Simulation summary

r²SCAN predicts that CaUSi in P4/nmm has a mass density of 6.92 g/cc, an E_coh of 4.38 eV/atom and a DOS(EF) of 1.06 per eV per atom.
r²SCAN gives TiReP in P-62m an E_f of -0.9 eV/atom.
Measurements on Li2SiO3 (orthorhombic, Cmc21) find a formation enthalpy of -1653 kJ/mol. GGA-PBEsol predicts that Li2SiO3 in Aem2 has an E_f of -2.6 eV/atom.
GGA-PBE gives BaRh in P63/mmc an E_f of -0.2 eV/atom.
r²SCAN predicts that the (0001) surface of SrHfS2 in P63/mmc has an E_vac − EF of 3.0 eV.
r²SCAN+rVV10 gives LaNi2Ge2 in I4/mmm an E_f of -0.7 eV/atom.
Experiment gives KIO3 (P1) a density of 3.99 g/cm³. r²SCAN predicts that KIO3 in P1 has a mass density of 4.01 g/cc, an energy relative to competing phases of -93 meV atom⁻¹ and an E_coh of 3.13 eV/atom.
When LaP (Fm-3m) is measured, the volume is 27.34 Å³/atom (diffraction). r²SCAN+rVV10 predicts that rocksalt LaP in Fm-3m has a cell volume per atom of 28 Å³ per atom.
r²SCAN predicts that LaCu4Al in Cmmm has a cell volume per atom of 16 Å³ per atom.
r²SCAN gives the (100) surface of BaIrB2 in Amm2 a γ_surf of 0.9 J/m2.
VASP (PBEsol) gives GaAs grown in a hydrogen ambient (10^−1 bar, 750 °C, anion share 0.6) with Be at a doping level of 10^20 cm⁻³ and given a post-growth anneal at 400 °C (remark: in holes, at the solubility limit) a log10 of the maximum achievable doping in cm⁻³ of 20.73.
r²SCAN+rVV10 gives Pb6HBr13 in C2/m a cell volume per atom of 31 Å³ per atom.
r²SCAN+rVV10 predicts that the (11-20) surface of ZnThTeO6 in P312 has an ionisation potential from a semi-local functional of 7.45 eV and an electron affinity Eea calculated with a semilocal XC functional of 3.95 eV.
Our DFT code (PBEsol) predicts that Si: silicon with 3 O and 1 Si added, structure f0bc7c has an energy relative to the initial configuration of -0.55 eV.
VASP (LDA) predicts that thallium ejected from its lattice site in AlAs under an applied strain of −1.5% has a minimum incident electron energy to displace an atom of 697 keV, an EFP of 5.80 eV, a return barrier of 0.258 eV and a relaxation volume per defect pair of -6.37 Å³.
r²SCAN gives PbTa2O6 in C2/c a cell volume per atom of 13 Å³ per atom.
r²SCAN+rVV10 gives LaHTe in P63/mmc a mass density of 6.52 g/cc and an E_coh of 4.52 eV/atom.
Our DFT code (PBE-D3) gives bis(dimethylamino)germane at 140 °C a transition state energy ETS on the oxide surface of -0.11 eV, a ΔE_rxn on oxide of -0.44 eV, a log10 selectivity towards oxide of 6.31 and a log10 hole-coating exposure (Pa·s) of 1.83.
In the lab, GeS (Pnma) shows a band gap of 1.6 eV. HSE predicts that orthorhombic GeS has a theoretical band-gap energy of 1.6 eV.
When NbON (P21/c) is measured, the band gap is 2.1 eV (film). r²SCAN gives baddeleyite-type NbON in P21/c a theoretical minimum vertical gap between the valence and conduction bands of 2.12 eV.
r²SCAN gives Li2SO4 in I-42m a magnetic moment of 0.0 μB per atom.
r²SCAN predicts that C15b CaMgNi4 has a mass density of 5.93 g/cc, an energy relative to competing phases of 5 meV atom⁻¹, an E_coh of 3.87 eV/atom and a DOS(EF) of 0.71 per eV per atom.
r²SCAN+rVV10 predicts that TlInCl6 in C2 has a mass density of 4.09 g/cc, an energy relative to competing phases of 1 meV atom⁻¹ and an E_coh of 2.81 eV/atom.
r²SCAN predicts that the (101) surface of BaBe4Si3 in P4/mmm has an E_vac − EF of 4.3 eV.